Simulation summary

formula & symmetry & case & observed & functional & remark & result \\
\hline
PbMgSnTe3 & Imm2 & - & - & GGA-PBEsol & without LO-TO splitting & top optical phonon 184 cm⁻¹ \\
Rh2PtCu3 & Amm2 & - & - & SOGGA11 & - & energy of formation 0.02 eV per atom \\
LaRuP & P6_3/mmc & - & - & WC & doubtful: the average over energy may be far from the value at the Fermi level itself, and can even change the other way & density of states within about 0.2 eV of the Fermi level 0.906 states/eV per atom \\
YTaSb & P4/nmm & - & - & HSE & - & energy of formation -0.72 eV per atom \\
thiogallate-type cadmium aluminum selenide & - & on the lattice of MgAl2Se4 & - & r²SCAN & without LO-TO splitting & top optical phonon 380 cm⁻¹ \\
Cd2Zn4Se4STe & P1 & - & - & r²SCAN+D3(BJ)-ATM & - & mean electronic relative permittivity 6.429; long-wavelength refractive index (mean over directions) 2.535 \\
V3PdN & Pm-3m & - & - & HSE & - & Poisson's ratio (Hill average) 0.419; longitudinal speed of sound in a polycrystal 6.428 km/s; transverse speed of sound in a polycrystal 2.396 km/s; elastic Debye temperature 356.1 K \\
CaMg2Zn3 & P4/mmm & - & - & GGA-PBEsol & - & lowest optical phonon at the zone centre (negative if imaginary) 88.01 cm⁻¹ \\
Ba3Mg3AsN2H3 & R3 & - & - & MACE-MPA-0 (machine-learned potential) & without LO-TO splitting & top optical phonon 1094 cm⁻¹ \\
In2Ga5N4As3 & Cm & - & - & PET-OMAD-S (machine-learned potential) & - & energy of formation -0.16 eV per atom \\
Cs2KInBr4 & P2/m & - & - & PET-OMAD-S (machine-learned potential) & without LO-TO splitting & top optical phonon 112 cm⁻¹ \\
CoB (cobalt monoboride) & Pnma & - & volume = 7.86 Å³/atom (diffraction) & r²SCAN & - & volume 7.6 Å³ per atom \\
Sc5Te & P4/mmm & - & - & HSE & - & density of states within about 0.2 eV of the Fermi level 0.842 states/eV per atom \\
CuGa3As2Te2 & P-4m2 & +1% biaxial strain in the (110) plane & - & PET-OMat-S+D3(BJ) (machine-learned potential) & - & lowest optical phonon at the zone centre (negative if imaginary) 48.85 cm⁻¹ \\
Sc5InN6 & P2/m & - & - & DFT-LDA & doubtful: it includes the strain energy of another functional's geometry & energy of formation -1.98 eV per atom \\
Cs2PtF4Cl2 & I4/mmm & +2% uniaxial strain along [001] & - & PET-MAD-S 1.6+D3(BJ) (machine-learned potential) & - & volume 22.4 Å³ per atom \\
ZnSi & R-3m & - & - & r²SCAN & - & volume 14.5 Å³ per atom \\
LaPd2Ga & R-3m & - & - & PET-OMat-S (machine-learned potential) & - & volume 21.0 Å³ per atom \\
Pt2P3N & P2_1 & -4.5% uniaxial strain along [010] & - & PBE0 & - & computed band gap 1.39 eV \\
Zr3TaV4Ge4 & I4mm & - & - & GGA-PBEsol & - & energy of formation -0.66 eV per atom \\
LaNiAuGa & R3m & - & - & GGA-PBEsol & - & volume 19.8 Å³ per atom \\
La2TaNbSe8 & C2 & on the lattice of Lu2TaNbSe8 & - & PET-OMAD-S (machine-learned potential) & - & lowest optical phonon at the zone centre (negative if imaginary) 21.77 cm⁻¹ \\
AgNCO & Cmcm & +1.6% biaxial strain in the (010) plane & - & DFT-LDA & doubtful: it relaxed to a cell whose proportions differ from the given one's by over 8%; without LO-TO splitting & top optical phonon 2159 cm⁻¹ \\
Sc5YN6 & P2/m & - & - & r²SCAN & - & volume 11.9 Å³ per atom \\
Co2AlSi2 & P-3m1 & - & - & r²SCAN & - & lattice constant a 3.893 Å; lattice constant c 4.583 Å; density 5.548 g/cm³; mean distance to the nearest neighbour 2.271 Å \\
SrIn2Se4 & I422 & - & - & GGA-PBEsol & - & mean electron mass 0.20 electron masses \\
ZrTa & P4/nmm & on the lattice of ZrMo & - & r²SCAN & - & resistivity at 300 K 32.3 μΩ cm \\
L12 Ni3Fe & - & - & - & HISS & without LO-TO splitting & top optical phonon 315 cm⁻¹ \\
Te2Se & R3m & +2.4% biaxial strain in the (0001) plane & - & rev-vdW-DF2 & - & lowest optical phonon at the zone centre (negative if imaginary) 82.77 cm⁻¹; mean lattice thermal conductivity at 300 K 2.088 W/(m K); lattice thermal conductivity across the c axis at 300 K 2.716 W/(m K); lattice thermal conductivity along the c axis at 300 K 0.833 W/(m K); mean lattice thermal conductivity at 300 K with a single isotope of each element 2.101 W/(m K) \\
Zn3Cd3Se2Te4 & P3m1 & - & - & PET-MAD-S 1.6 (machine-learned potential) & - & lowest optical phonon at the zone centre (negative if imaginary) 21.13 cm⁻¹ \\
MnP-type PtGe & Pnma & +1.5% biaxial strain in the (100) plane & unstrained PtGe (B31, Pnma): band gap = 0 eV (a metal, no gap) & HSE & - & computed band gap 0.00 eV \\
ZrTiPdPtSi2 & I2_12_12_1 & - & - & Hartree-Fock & - & bulk modulus 166 GPa \\